DFT results

Li2H4O2BrI (Pmm2), +1% uniaxial strain along [001], other dimensions held; DFT (LDA); static dielectric constant κ 12.0
Na2MgHgF6 (R3), +1% uniaxial strain along [1-100]; DFT-PBEsol; static dielectric constant κ 7.0
YGaCO (R-3m), [1-100] axis strained uniaxially by -1.5%; DFT-PBEsol; static dielectric constant κ 20.2
NaBaSF (P4/nmm), [001] axis strained uniaxially by +2.4%; DFT-PBEsol; static dielectric constant κ 12.1
SrO3 (Aea2), at 10 GPa; DFT (r2SCAN); static dielectric constant κ 9.0
RbPtO6I (P312), +1.6% biaxial strain in the (11-20) plane; DFT-PBEsol; static dielectric constant κ 7.5
Tl2PdCl3Br (Amm2), -0.8% uniaxial strain along [001]; DFT (r2SCAN); static dielectric constant κ 11.7
InGaY4N6 (Cm); DFT (r2SCAN); static dielectric constant κ 22.2
InGa3AlP5 (Cm); DFT-PBEsol; static dielectric constant κ 12.6
Mg2BiN3 (Cmc21); DFT-PBEsol (remark: doubtful); static dielectric constant κ 12.5
InGa2AlP4 (P-42m); DFT-PBEsol; static dielectric constant κ 12.5
zincblende scandium(III) nitride; DFT-PBEsol; static dielectric constant κ 13.2; vs measured: ScN (Fm-3m): static permittivity 29.5 (film, spectroscopic ellipsometry)
CaHe2TiF6 (Fm-3m); r2SCAN+D3(BJ); static dielectric constant κ 6.0
AgZn3InS5 (P1), at 2 GPa; DFT-PBEsol (remark: doubtful); static dielectric constant κ 9.4
BeZn3O4 (I-42m); r2SCAN+D3(BJ); static dielectric constant κ 8.5
Ca3BSbO3 (P63/mmc); r2SCAN+D4; static dielectric constant κ 12.3
GeSnSSe (Cm); DFT (r2SCAN) (remark: doubtful: it relaxed to a cell whose proportions differ from the given one's by over 8%); static dielectric constant κ 20.7
calcium metagermanate perovskite (Pnma), biaxially strained by -2.25% in the (100) plane; DFT (r2SCAN); static dielectric constant κ 15.6; vs measured: CaGeO3 (perovskite, Pnma): static permittivity 25 (approximate, decompressed high-pressure phase, infrared reflectivity)
MgAgF3 (R-3); DFT-PBEsol; static dielectric constant κ 7.4
zinc tin trioxide (C2/m); DFT-PBEsol (remark: doubtful); static dielectric constant κ 14.5
Cs2ZrBr5Cl (Cm); DFT-PBEsol; static dielectric constant κ 8.8
Fr2Ag5AuS4 (C2/m); DFT (r2SCAN); static dielectric constant κ 6.6
Mg3ZnTe4 (P-43m), +4.5% biaxial strain in the (111) plane; r2SCAN+D3(BJ)-ATM; static dielectric constant κ 8.7
rubidium azide (R-3m); DFT-PBEsol; static dielectric constant κ 4.5
Mg2CdZn3Se6 (P3m1); DFT (r2SCAN); static dielectric constant κ 8.6
CsAgC2 (P42/mmc); DFT-PBEsol; static dielectric constant κ 6.4
CaBi2ZrO6 (R3); DFT (r2SCAN); static dielectric constant κ 31.5
SnGe2SiTe8 (P-4); DFT (r2SCAN) (remark: doubtful); static dielectric constant κ 11.7
Tl2ZnF4 (I4/mmm); DFT-PBEsol; static dielectric constant κ 36.8
rocksalt strontium monoxide (Fm-3m), biaxially strained by +1.6% in the (001) plane; DFT-PBEsol; static dielectric constant κ 22.1; vs measured: unstrained SrO (Fm-3m): static permittivity 13.3 (273 K, dielectric measurement at 2 MHz)
AlNbO4 (P2/c); DFT-PBEsol; static dielectric constant κ 22.6; vs measured: AlNbO4 (C2/m): static permittivity 12 (ceramic, microwave frequency)
disodium acetylide (P-62m); DFT (r2SCAN); static dielectric constant κ 8.2